First-principles data

Task: estimate the PET-MAD-S 1.6 (machine-learned potential) result for Hf2Zr2C3P (R-3m).
Answer: wavenumber of the lowest-lying optical phonon at the Brillouin zone centre (negative if imaginary) 83.39 cm⁻¹

Task: estimate the DFT-PBEsol result for K2TaNbO6 (Amm2).
Answer: wavenumber of the lowest-lying optical phonon at the Brillouin zone centre (negative if imaginary) -124.2 cm⁻¹, average electronic part of the relative permittivity 5.731 and n_avg (long-wavelength limit, mean over directions) 2.394
Measurements on KTa0.5Nb0.5O3 (alloy) find a refractive index of 2.275 (film, at 488 nm).

Task: estimate the DFT-PBEsol result for RbLuAsI (R3m).
Answer: wavenumber of the lowest-lying optical phonon at the Brillouin zone centre (negative if imaginary) 57.45 cm⁻¹, average electronic part of the relative permittivity 6.345 and n_avg (long-wavelength limit, mean over directions) 2.519

Task: estimate the DFT-PBE result for CaF2 (P42/mnm) (+1.2% biaxial strain in the (001) plane).
Answer: wavenumber of the lowest-lying optical phonon at the Brillouin zone centre (negative if imaginary) 69.40 cm⁻¹, average electronic part of the relative permittivity 2.064, n_avg (long-wavelength limit, mean over directions) 1.437 and birefringence Δn (n_e − n_o) 0.033
In experiments on CaF2 (Fm-3m), the size of the birefringence is 0.0025 (evaporated film, from columnar microstructure, optic axis normal to film). In experiments on unstrained CaF2 (Fm-3m), the refractive index is 1.43 (typical value). In experiments on unstrained CaF2 (fluorite, Fm-3m), the electronic permittivity is 2.06 (above 10^12 Hz).

Task: estimate the DFT-PBE result for 4H-SiC.
Answer: wavenumber of the lowest-lying optical phonon at the Brillouin zone centre (negative if imaginary) 190.9 cm⁻¹, average electronic part of the relative permittivity 7.125, n_avg (long-wavelength limit, mean over directions) 2.669 and birefringence Δn (n_e − n_o) 0.055
In experiments on it, the electronic permittivity is 6.78 (4-layer polytype, along c, fit to measured refractive indices) and the refractive index is 2.64 (4H, at 600 nm). In experiments on SiC (4-layer polytype, P63mc), the size of the birefringence is 0.0543 (doped, at 584 nm, interference fringes in a prism).

Task: estimate the SevenNet-0 (machine-learned potential) result for Sn4GeSiO8 (P3m1).
Answer: wavenumber of the lowest-lying optical phonon at the Brillouin zone centre (negative if imaginary) -185.2 cm⁻¹

Task: estimate the DFT-PBE result for B3 AlAs ((001) plane strained biaxially by -1%).
Answer: wavenumber of the lowest-lying optical phonon at the Brillouin zone centre (negative if imaginary) 349.5 cm⁻¹ and average electronic part of the relative permittivity 9.471
In experiments on unstrained AlAs (zinc-blende, F-43m), the electronic permittivity is 8.2.

Q: What does PBE+D3(BJ) give for TeSe (P3_221)?
A: The wavenumber of the lowest-lying optical phonon at the Brillouin zone centre (negative if imaginary) is 41.16 cm⁻¹.